{"compound": "antifluorite Mg2Pb", "method": "r2SCAN+rVV10", "atomisation energy per atom [eV atom⁻¹]": 2.40}
{"compound": "rock-salt LaP", "space_group": "Fm-3m", "method": "HSEsol", "computed band-gap energy [eV]": 0.00}
{"compound": "Li2ZrF6", "space_group": "P-31m", "method": "r2SCAN+D4", "computed direct band gap [eV]": 7.58}
{"compound": "Mn2Al3Si3O11(OH)3", "space_group": "P2_1/m", "method": "RPBE", "bulk modulus K [GPa]": 111}
{"compound": "CsCu2I3", "space_group": "Cmcm", "system": "on the r2SCAN+rVV10 structure", "method": "LC-ωPBE", "computed band-gap energy [eV]": 7.93}
{"compound": "eulytite (Bi4Si3O12)", "method": "AM05", "isotropic shear modulus [GPa]": 51.2, "Young's modulus of a randomly oriented polycrystal [GPa]": 118, "isotropic Poisson's ratio": 0.152, "c11 [GPa]": 128, "c12 [GPa]": 20.5, "c13 [GPa]": 20.5}
{"compound": "B2 MgAg", "space_group": "Pm-3m", "method": "RPBE", "mean atomic volume [Å³/atom]": 19.3, "lab value": "volume = 16.85 Å³/atom (diffraction)"}
{"compound": "LuNiSi3", "space_group": "Cmmm", "method": "DFT (PBE)", "ΔHf [eV atom⁻¹]": -0.65}
{"compound": "famatinite-type Cu3SbSe4", "method": "revPBE", "bulk modulus K [GPa]": 52}
{"compound": "NaMnF3", "space_group": "Pnma", "method": "BLYP", "mean atomic volume [Å³/atom]": 13.4, "lab value": "volume = 12.76 Å³/atom (diffraction)"}
{"compound": "KIn(TeO3)2", "space_group": "Pnma", "method": "rVV10", "computed direct band gap [eV]": 2.76}
{"compound": "hexagonal TiB2", "method": "optB86b-vdW", "c33 [GPa]": 452, "c44 [GPa]": 262, "c66 [GPa]": 291, "lab value": "C33 = 440 GPa (hexagonal, single crystal, 298 K), C44 = 262.6 GPa (single crystal, 300 K), C66 = 299 GPa (single crystal, 300 K, rectangular parallelepiped resonance)"}
{"compound": "cubic Laves phase GdPt2", "method": "rev-vdW-DF2", "spin moment at the Gd site [Bohr magnetons]": 6.93}
{"compound": "RbCuZrSe3", "space_group": "Cmcm", "method": "AM05", "computed band-gap energy [eV]": 0.19, "lab value": "band gap = 0.95 eV (diffuse reflectance)"}
{"compound": "ε-FeSi", "space_group": "P2_13", "method": "DFT (PBEsol)", "ΔHf [eV atom⁻¹]": -0.62, "lab value": "formation enthalpy = -19.2 kcal/mol (FeSi type)"}
{"compound": "alpha-Bi2Mo3O12", "method": "B3LYP", "computed band-gap energy [eV]": 4.42, "lab value": "band gap = 2.88 eV"}